BaZn3Al [I4mm] by HSE → calculated band gap 0.00 eV
TaW2Mo [Pm, no. 6] by GGA-PBEsol → bulk modulus 284 GPa
ZrRuFeSn [F-43m, no. 216] by LDA → formation energy -0.47 eV/atom
Y2O3 [C2/m, no. 12] by GGA-PBEsol → mean electronic relative permittivity 4.502, long-wavelength refractive index (mean over directions) 2.122 [lab value: Y2O3 (Ia-3): electronic permittivity 3.72 (square of refractive index); Y2O3 (bixbyite, Ia-3): refractive index 1.91 (at 589 nm)]
MoSi2-type Au2Al by HSE12 → calculated band gap 0.00 eV [lab value: Au2Al (phase not stated): band gap 0 eV (metallic, no gap)]
ScHfIr2 [I4/mmm, no. 139] by LAK (remark: doubtful: it includes the strain energy of another functional's geometry) → formation energy -1.15 eV/atom
ZnB2SiO6 [R-3, no. 148] by r²SCAN (remark: doubtful) → hole mass (harmonic mean over directions) 2.791 m_e
TiRuIr6 [P4/mmm, no. 123] by vdW-DF → volume 15.0 Å³/atom
Ca2Co3Au [R-3m, no. 166] by LDA → magnetic moment 0.62 μB/atom
CuAu2Ag6Sn3 [C2/m, no. 12] by r²SCAN → bulk modulus 98 GPa
TiRu2Al3 [P4/mmm, no. 123] by r²SCAN → resistivity from phonons at 300 K (in the basal plane) 19.95 μΩ cm, resistivity from phonons at 300 K (along c) 41.83 μΩ cm, electron-phonon coupling constant λ 0.405, electrons' mean free path at 300 K 5.340 nm
Pt [I4/mmm] by GGA-PBEsol → density of states within about 0.2 eV of the Fermi level 1.097 states/eV per atom, mean Fermi velocity 6.698 10⁵ m/s
Xe [P6_3/mmc, no. 194], at 3 GPa by LDA → calculated band gap 6.15 eV [lab value: Xe (fcc, Fm-3m) at ambient pressure: band gap 9.3 eV]
HfSi2C3 [P3m1, no. 156] by HSE → calculated smallest direct gap 1.789 eV
Mg2ZnCd3O6 [P1] by r²SCAN → density 5.464 g/cm³, mean distance to the nearest neighbour 2.020 Å, lattice constant a 5.874 Å, lattice constant b 5.886 Å, lattice constant c 5.893 Å, mean distance from Zn to its 4 nearest neighbours 1.996 Å
CsCuC2 [P4/mmm], on the lattice of RbCuC2 by MACE-MPA-0 (machine-learned potential) (remark: without LO-TO splitting) → highest zone-center phonon 1884 cm-1 [lab value: unstrained CsCuC2 (P42/mmc): highest zone-centre phonon 1945 cm⁻¹ (powder, Raman)]
Co2N [Pnnm, no. 58], [010]–[100] shear strain: +1.8% by HSE → lowest optical phonon at the zone centre (negative if imaginary) 146.5 cm⁻¹
BaMgGa3 [F222] by r²SCAN → volume 23.7 Å³/atom
Ir2PdZn3 [Cmmm] by GGA-PBEsol → volume 13.4 Å³/atom
TaCr2 [Fd-3m], -1% uniaxial strain along [111] by rev-vdW-DF2 → density of states within about 0.2 eV of the Fermi level 1.030 states/eV per atom
CuCNSe [R3m, no. 160], in the CuCNS lattice by GW (G₀W₀@HSE06) → calculated band gap 3.37 eV
Ba2GaTaO6 [Fm-3m, no. 225] by r²SCAN (remark: without LO-TO splitting) → highest zone-center phonon 789 cm-1
HfTeH2 [R3m] by HSE → formation energy -0.61 eV/atom
MgMnPd4Au2N2 [I4/mmm, no. 139] by r²SCAN (remark: not the ground state) → density 11.04 g/cm³, mean distance to the nearest neighbour 2.193 Å, lattice constant a 5.914 Å, lattice constant c 7.974 Å, mean distance from the Pd site to its 2 nearest neighbours 2.093 Å